| Compound | Symmetry | Case | Functional | Remark | Result | experiment |
|---|---|---|---|---|---|---|
| ZnSn3O4 | P4mm | - | DFT (LDA) | - | volume per atom 16.1 Å³/atom | - |
| ordered Hg0.5Zn0.5Se | P3m1 | - | DFT-PBEsol | - | calculated density 6.896 g/cc; mean NN distance 2.500 Å; cell parameter a 4.140 Å; unit cell dimension c 6.879 Å; mean distance between the selenium site and the 4 closest atoms 2.555 Å | - |
| AuCrO2 | C2/m | - | MACE-MPA-0 (machine-learned potential) | doubtful | volume per atom 12.8 Å³/atom | - |
| Bi2Te3 | R-3m | - | optB86b-vdW | doubtful: the gap is so narrow that the bands may be inverted | reciprocal of the direction-averaged inverse hole effective mass 0.057 m_e | hole mass 0.21 m_e (300 K) |
| CuScBr4 | C2/m | - | PBE+D3(BJ) | - | heat of formation -1.37 eV per atom | - |
| Au | Im-3m | - | DFT-PBEsol | - | volume per atom 17.0 Å³/atom | Au (Fm-3m): volume 16.96 Å³/atom (diffraction) |
| VPtSSe3 | P3m1 | - | DFT-PBEsol | - | net spin moment 0.21 Bohr magnetons per atom | - |
| ordered Hg0.5Zn0.5S | P4/mmm | - | PET-OMAD-S (machine-learned potential) | - | heat of formation -0.25 eV per atom | - |
| VHfZrNbO8 | I-4 | 6 GPa | DFT-r2SCAN | - | maximum local spin moment 1.486 Bohr magnetons | - |
| L12 AgAu3 | Pm-3m | - | WC | - | volume per atom 17.0 Å³/atom | - |
| NbSi5C6 | P3m1 | - | GFN1-xTB (tight binding) | - | volume per atom 11.7 Å³/atom | - |
| ordered PtS0.5Se1.5 | - | two-dimensional (2D) nanosheet, in the unit cell of Ge2SSe3 | HSE03 | doubtful | ionization potential 5.70 eV | - |
| Zn6Se5Te | P3m1 | - | DFT-PBEsol | - | volume per atom 23.3 Å³/atom | - |
| Cd2Hg2S3Te | P3m1 | - | PET-OMat-S (machine-learned potential) | - | heat of formation -0.32 eV per atom | - |
| TlGaS2 | I4/mcm | - | DFT-PBEsol | - | volume per atom 22.9 Å³/atom | - |
| Ni | Fm-3m | no spin | DFT-r2SCAN | - | volume per atom 10.4 Å³/atom | Ni (Fm-3m): volume 10.94 Å³/atom (293 K, diffraction) |